{"compound": "rock-salt InN", "space_group": "Fm-3m", "system": "-1.6% biaxial strain in the (110) plane", "method": "SOGGA", "lowest optical phonon at the zone centre (negative if imaginary) [cm⁻¹]": 286.7}
{"compound": "Mg3ZrIr4", "space_group": "P4/mmm", "method": "SevenNet-0 (machine-learned potential)", "shear modulus (Hill average) [GPa]": 35.72, "Young's modulus (Hill average) [GPa]": 98.81, "elastic constant C11 [GPa]": 201.6, "elastic constant C12 [GPa]": 95.91, "elastic constant C13 [GPa]": 128.0, "elastic constant C33 [GPa]": 160.9}
{"compound": "hexagonal LaCuPb", "space_group": "P6₃mc, No. 186", "method": "PET-OMAD-S (machine-learned potential)", "formation energy [eV per atom]": -0.47}
{"compound": "hexagonal CsLiTe", "space_group": "P6̄m2, No. 187", "method": "PBEsol", "long-wavelength refractive index (mean over directions)": 2.119}
{"compound": "Ti4O5", "space_group": "I4/m", "method": "HSE06", "volume [Å³ per atom]": 9.9}
{"compound": "tetragonal Zr₂GaBi₃", "space_group": "P4̄m2, No. 115", "method": "r²SCAN", "remark": "without LO-TO splitting", "highest zone-center phonon frequency [cm⁻¹]": 172}
{"compound": "AlNbO4", "space_group": "P21212", "method": "revTPSS", "hole mass (harmonic mean over directions) [m_e]": 1.482}
{"compound": "trigonal SrInGeH", "space_group": "P3m1, No. 156", "method": "MACE-MPA-0 (machine-learned potential)", "shear modulus (Hill average) [GPa]": 24.97, "Young's modulus (Hill average) [GPa]": 62.55, "elastic constant C11 [GPa]": 83.17, "elastic constant C12 [GPa]": 29.65, "elastic constant C13 [GPa]": 24.20, "elastic constant C33 [GPa]": 61.73}
{"compound": "tetragonal ZrRuIr₆", "space_group": "P4/mmm, No. 123", "method": "MACE-MPA-0 (machine-learned potential)", "volume [Å³ per atom]": 15.1}
{"compound": "rhombohedral BaIrCuZn", "space_group": "R3m, No. 160", "method": "PBEsol+U", "volume [Å³ per atom]": 22.1}
{"compound": "W2Ag2CuAl3", "space_group": "P4mm", "method": "HSE12s+SOC", "calculated band gap [eV]": 0.00}
{"compound": "rhombohedral WSSe", "space_group": "R3m, No. 160", "method": "r2SCAN+D3(BJ)", "remark": "without LO-TO splitting", "highest zone-center phonon frequency [cm⁻¹]": 424, "measured": "WSSe (Janus 2H-type monolayer, P3m1): highest zone-centre phonon 420 cm⁻¹ (monolayer, 298 K, Raman)"}
{"compound": "rhombohedral Sc₄In₃N₇", "space_group": "R3m, No. 160", "system": "uniaxial strain ε = -4.5% along [0001]", "method": "PBEsol", "energy relative to the unstrained cell [meV/atom]": 25.21, "uniaxial stress, positive in tension [GPa]": -14.94}
{"compound": "rhombohedral InRhTe₂", "space_group": "R3̄m, No. 166", "method": "MS1", "formation energy [eV per atom]": -0.26}
{"compound": "tetragonal TiTaWAg", "space_group": "P4mm, No. 99", "system": "keeping the TiTaWRu lattice", "method": "PBEsol", "resistivity from phonons at 300 K (in the basal plane) [μΩ cm]": 33.02, "resistivity from phonons at 300 K (along c) [μΩ cm]": 23.29, "electron-phonon coupling constant λ": 0.699, "electrons' mean free path at 300 K [nm]": 3.454}
{"compound": "tetragonal LaAgZnGa₂", "space_group": "I4̄m2, No. 119", "method": "HSE06", "density of states within about 0.2 eV of the Fermi level [states/eV per atom]": 0.328, "shear modulus (Hill average) [GPa]": 48.64, "Young's modulus (Hill average) [GPa]": 120.5, "elastic constant C11 [GPa]": 145.3, "elastic constant C12 [GPa]": 29.37, "elastic constant C13 [GPa]": 54.90}
{"compound": "N3SO2F", "space_group": "Cc", "system": "at 1 GPa", "method": "PET-OMAD-S+D3(BJ) (machine-learned potential)", "lowest optical phonon at the zone centre (negative if imaginary) [cm⁻¹]": 50.17}
{"compound": "Na2AlGaSe4", "space_group": "I-42m", "method": "r²SCAN", "calculated band gap [eV]": 2.74}
{"compound": "tetragonal Nb₂MoAl", "space_group": "P4₂/mmc, No. 131", "system": "keeping the V₂MoAl lattice", "method": "PBEsol", "mean distance to the nearest neighbour [Å]": 2.453, "mean distance from the Nb site to its 14 nearest neighbours [Å]": 2.803}
{"compound": "Mn3WB8", "space_group": "Fmmm", "method": "MACE-MPA-0 (machine-learned potential)", "remark": "doubtful: the cell and its end members may not have kept one structure", "energy of mixing from MnB2 and WB2 in the P6/mmm structure [meV/atom]": -1.012}
{"compound": "Sn3S4Se2", "space_group": "Cm", "method": "PET-OMAD-S+D3(BJ) (machine-learned potential)", "formation energy [eV per atom]": -0.51}
{"compound": "LaScPt2", "space_group": "Amm2", "method": "BEEF-vdW", "volume [Å³ per atom]": 22.7}
{"compound": "monoclinic HfZrNiS₄", "space_group": "Cm, No. 8", "system": "+2% isotropic strain within the (001) plane", "method": "r²SCAN", "calculated smallest direct gap [eV]": 0.297}
{"compound": "vacancy-ordered double perovskite cesium zirconium bromide", "method": "LDA", "mean electronic relative permittivity": 3.517, "long-wavelength refractive index (mean over directions)": 1.875, "birefringence (extraordinary less ordinary index)": 0.000}
{"compound": "BeMgSi2As4", "space_group": "I-42m", "system": "on the lattice of BeMgGe2As4", "method": "BEEF-vdW", "remark": "without LO-TO splitting", "highest zone-center phonon frequency [cm⁻¹]": 456}
{"compound": "Au6LiAg", "space_group": "Cmmm", "system": "+1.5% uniaxial strain along [010]", "method": "HSE03+SOC", "volume [Å³ per atom]": 17.0}
{"compound": "rhombohedral GaAl₄As₃Bi₂", "space_group": "R3m, No. 160", "method": "r²SCAN", "remark": "doubtful", "lattice thermal conductivity along the c axis at 300 K [W/(m K)]": 8.437}
{"compound": "orthorhombic FrNiH", "space_group": "Cmcm, No. 63", "method": "HSE06", "remark": "doubtful", "calculated band gap [eV]": 0.41}
{"compound": "BeCdZn2S4", "space_group": "R3m", "system": "+1.5% biaxial strain in the (0001) plane", "method": "MGGAC", "calculated smallest direct gap [eV]": 2.859}
{"compound": "NbSi2C3", "space_group": "Imm2", "method": "BEEF-vdW", "density of states within about 0.2 eV of the Fermi level [states/eV per atom]": 0.421}
{"compound": "monoclinic ordered AuGaS₀.₅Se₁.₅", "space_group": "C2, No. 5", "method": "WC", "remark": "doubtful: it includes the strain energy of another functional's geometry", "formation energy [eV per atom]": -0.32}
{"compound": "tetragonal W₂SeO₅", "space_group": "I4/mmm, No. 139", "method": "HSE06", "calculated band gap [eV]": 0.00}